At the ωB97M-V//r2SCAN+rVV10 level, Me2AlCl on bare GaN(10-10) (coverage 1.01 per nm², intact) (remark: not checked against measurements; at best metastable, as a reacted form is lower in r2SCAN+rVV10) shows an energy of adsorption from one-half of an isolated [(CH3)2AlCl]2 molecule of -2.36 eV. According to r2SCAN+rVV10 with HSE06 band edges, a F interstitial defect in ordered GeSe0.75S0.25 (P-1) (an ordered alloy) (remark: a lower state may be missing) has a zero-phonon line for electron capture in charge state 0 of 0.77 eV and a relaxation energy for electron capture in charge state 0 of 0.51 eV. According to TASK on r2SCAN geometries, Si3Ge (P-4m2) with P on 4.17% of the Si sites (1.5×10²¹ cm⁻³) (ordered alloy, periodic array of neutral dopants, site beside 4 Si, at the undoped r2SCAN lattice, site symmetry -42m, no spin-orbit coupling) (remark: the same calculation in HSE06 missed its lab check; another form is close in energy, and other methods may prefer it) has a m_opt,∥c (undoped host, RBA, matched electron concentration) of 0.487 m_0 and an optical effective mass perpendicular to the c axis (undoped host, rigid bands, same electron concentration) of 0.438 m_0. According to r2SCAN+rVV10, the reaction GeH4(g) + H* → GeH3* + H2(g) (exchange with a surface group; the molecule's Ge atom gives one of its own H atoms to the leaving group, and takes the surface's) at a surface Si atom on hydrogen-passivated silicon (111) surface (1.15 nm² cell) (remark: not checked against measurements) has a binding energy before reaction (negative if bound) of -0.12 eV, an energy of the separated products relative to the separated reactants of -0.32 eV, a reaction energy from separated reactants to adsorbed products, before desorption of -0.34 eV and an energy required to desorb the gaseous product of 0.02 eV. At the scalar-relativistic LDA level, an isolated system of one neutral beryllium atom and one neutral cadmium atom (lowest electronic state found, relative to the separate atoms) (remark: not checked against measurements) shows an interaction energy at a separation of 0.125 Å of 8802.7 eV, an interaction energy at a separation of 0.15 Å of 6396.4 eV, an interaction energy at a separation of 0.2 Å of 3791.3 eV, an interaction energy at a separation of 0.25 Å of 2427.5 eV, an interaction energy at a separation of 0.3 Å of 1605.3 eV and an interaction energy at a separation of 0.35 Å of 1095.6 eV. According to r2SCAN on HSE06 geometries, a complex of an O-site vacancy and N at the O position in α-aluminium oxide (R-3c) (charge +2, spin 1/2, about C1 symmetry, nucleus: O with 4 Al at 1.83 to 2.02 Å, 2.6 Å from the atom with the most spin) (remark: in a test radical the isotropic part was over 25% off the all-electron value) has a ¹⁷O isotropic hyperfine coupling constant of -13.0 MHz and a ¹⁷O anisotropic hfi parameter (A∥ − a)/2 of -6.59 MHz. According to DFT-r2SCAN, a Ga atom (bonded to 4 O; 3.34 Å from the defect) at an O vacancy (charge +2; the missing O was bonded to 3 Ga; nearest metals Ga at 2.4 Å, Ga at 2.5 Å, Ga at 2.6 Å, Ga at 2.8 Å and Zn at 3.0 Å) in amorphous Ga-Zn oxide (Ga:Zn = 2:1) (remark: such values missed their lab check; a learned potential made the glass; includes a lasting rearrangement of the glass) has a C_Q(⁷¹Ga) of 17.8 MHz and an EFG asymmetry parameter η of 0.70. According to r2SCAN+rVV10, Sb ad-cluster of 5 atoms on a freestanding MoS2 sheet one layer thick, lacking one in 16 of its top S atoms (unreacted with the surface) (remark: this method missed its lab check; only one of the forms has an atom in the vacancy; the flat form isn't level) has an energy of the heaped or upright form less the flat-lying form of -2.59 eV. At the PBEsol with a finer k-mesh on r2SCAN+rVV10 geometries level, a short-circuited Al(111)/HfO2(111)/Al(111) capacitor with the film in the ferroelectric Pca2_1 phase (6 cation planes thick, fcc Al strained to fit the film, abrupt single-domain model, polarization counted from cubic fluorite) (remark: the same calculation in HSE06 missed its lab check) shows a Φ_n (P pointing away from the interface) of 1.06 eV, an E_C − E_F at the interface that the polarisation points towards of 1.22 eV, a hole Schottky barrier height with polarization pointing away from the interface of 3.31 eV and a hole barrier Φ_h at the interface with positive bound polarization charge of 3.16 eV. According to optB88-vdW//rev-vdW-DF2, CH3CH2C(O)CHCHCHCH* + O* -> CH3CH2C(O)CCHCHCH* + OH* on Co (0001) (remark: the same calculation in rev-vdW-DF2 missed its lab check) has an activation barrier with respect to the separately adsorbed reactants of 1.48 eV. According to LAK on r2SCAN geometries, an O atom (bonded to 2 In and 2 Ga; 3.09 Å from the defect) at an O vacancy holding one H (charge +1; as H on metal; the missing O was bonded to 3 In and 1 Zn; nearest metals In at 2.1 Å, In at 2.3 Å, In at 2.4 Å, Zn at 2.4 Å and Zn at 3.0 Å) in glassy InGaZnO4 (remark: such values missed their lab check; a learned potential made the glass; the sign means little, as η is near 1) has a C_Q(¹⁷O) of 1.71 MHz. According to DFT-r2SCAN, S replacing Cu at the (112)[1-10] STGB in θ-CuAl2 (most stable site, one solute atom per 0.83 nm²) has a d_min(S-Al) at the S solute of 2.27 Å, a Bader charge on the S solute atom of -1.85 e and a Voronoi volume of the S solute of 16.3 Å3. According to B2GP-PLYP-D3(BJ)//ωB97X-D3(BJ), dissociative ionization of gaseous NbS by electron impact to form Nb⁺ + S + 2 e⁻ (remark: not checked against measurements; an atom's spin-orbit lowering may be too small) has a thermochemical onset at 0 K of 12.23 eV. At the PBE0-D3(BJ) level, the gas-phase reaction VBr4 → VBr3 + Br shows a BDE at 298 K of 232.9 kJ mol⁻¹ and a ΔrS(298 K, 1 bar) of 146 J/(mol K). At the ωB97X-D3(BJ) level, the gas-phase reaction SiCl(CH3)3 + SiH(OSiH3)3 → Si(CH3)3(Si(OSiH3)3) + HCl (second reactant: a molecular model of a hydride; surface modeled: silica) shows a reaction entropy ΔS_r (298 K, 1 bar) of -15.6 J/(mol K) and a ZPE correction to ΔH_rxn of -7.7 kJ mol⁻¹. According to DFT-r2SCAN, Si-site-doped SiGe (F-43m) with 3.7×10²⁰ Sn atoms per cm³ (1.56% of that sublattice) (ordered alloy, periodic array of neutral dopants, at the undoped r2SCAN lattice, no spin-orbit coupling) (remark: not checked against measurements) has a VBM shift upon doping, with host-core alignment of 0.018 eV, a spectral weight retained by the valence band edge of 99 %, a projection of the VBM state onto Sn of 1.8 %, a conduction-band shift ΔE_c relative to the undoped crystal, aligned at the host cores of 0.001 eV, a Bloch character retained by the conduction band edge of 99 % and a percentage contribution of tin to the conduction band minimum (CBM) of 0.9 %. At the optB88-vdW//rev-vdW-DF2 level, the (101) facet of iridium monosilicide (IrSi) (Pnma) (outer planes as cut: Si/Si/Si/Si at depths of 0.0/0.5/1.5/2.1 Å, axes: 5.6 × 3.3 × 6.3 Å) (remark: not checked against measurements; the surface reconstructs far from this termination) shows an E_vac − E_F of 4.80 eV. In experiments on IrSi (Pnma), the work function is 5.08 eV (photoemission in UHV). At the transition-state theory on rev-vdW-DF2//r2SCAN+rVV10 level, the reaction [C2H3O2]* + MoCl5 → Cl* + [C2H3O2]MoCl4 at a full inhibitor layer of acetic acid (bound by AcOH + NH2* → C2H3O2* + NH3; 4.3 per nm²) on a-Si3N4 with an areal density of 4.3 per nm² for NH2 and 4.3 per nm² for NH (1.16 nm² cell, gas at 10 Pa) (remark: not checked against measurements; an unconfirmed saddle; its edge-sharing tetrahedra may be unusually reactive; one patch of a glass that a learned potential made; the slab has a lower form; with estimated vibrations) shows a log10(net TOF / s⁻¹) at 250 °C, without competing reactions of -14.3, a log10(net TOF / s⁻¹) at 400 °C, without competing reactions of -11.5 and a log10(net TOF / s⁻¹) at 550 °C, without competing reactions of -9.8. At the r2SCAN with HSE06 band edges + a polaron self-interaction correction level, Sc on Hf's site in monoclinic HfO2 (P21/c) (remark: less sure for a partly filled d or f shell; a charge may not be stable; the host's gap may be too narrow; this method missed its lab check) shows a (0/+) level relative to the valence band maximum of 0.62 eV, a (0/+) level's depth below the conduction band minimum of 5.06 eV, a (−/0) level relative to the valence band maximum of 0.81 eV and a (−/0) level's depth below the conduction band minimum of 4.88 eV. At the DFT-r2SCAN level, Sb at the Y position in cubic yttrium(III) oxide (charge -2, on the Y site with 6 O at 2.25 to 2.33 Å) (remark: such values missed their lab check) shows an O 1s binding energy shift relative to defect-free bulk in the initial-state approximation (single atom 3.7 Å from the defect centre) of -0.48 eV and an O 1s binding energy shift relative to defect-free bulk in the initial-state approximation (single atom 3.9 Å from the defect centre) of -0.42 eV. At the optB88-vdW//rev-vdW-DF2 level, CH3I* → CH3* + I* on Mo(321) (remark: not checked against measurements) shows a reaction energy with each species adsorbed separately of -2.34 eV. At the r2SCAN with HSE06 band edges + a polaron self-interaction correction level, Al at the Hf position in zircon-type hafnium(IV) silicate (remark: a charge may not be stable; this method missed its lab check on levels) shows a zero-phonon line for electron capture in charge state 0 of 5.92 eV, a relaxation energy for electron capture in charge state 0 of 1.21 eV, an average vibrational quantum for electron capture by a centre of charge 0 of 74 meV, a lower limit on the Huang–Rhys factor for electron capture by a center of charge 0 of 16.5, a classical energy barrier to non-radiative electron capture by the defect in charge state 0 of 4.56 eV and a free-to-bound emission linewidth at 300 K (electron capture in charge state 0) of 0.75 eV. At the LAK on r2SCAN geometries level, a Zn atom (bonded to 4 O at 1.87 to 2.04 Å) in amorphous Ga-Zn mixed oxide with a molar Ga-to-Zn ratio of 1:5 (defect-free, quenched sample 2) (remark: such values missed their lab check; a learned potential made the glass) shows a QCC C_Q for Zn-67 of -18.8 MHz. At the RPBE level, the Al-terminated θ-CuAl2(110) / 4 atomic planes of Mo2N (fcc metal with ordered N in half of its octahedral holes)(001) / Al-terminated θ-CuAl2(110) junction (listed from the bottom up, matched at 5:6:5 surface cells, strained by up to 3.2%, each crystal's close-packed rows turned from the last one's by 16° then 16°) (remark: the same calculation in r2SCAN missed its lab check; an idealized interface; a lower structure may exist) shows an adhesion work between Mo2N and the top CuAl2 of 1.66 J m⁻².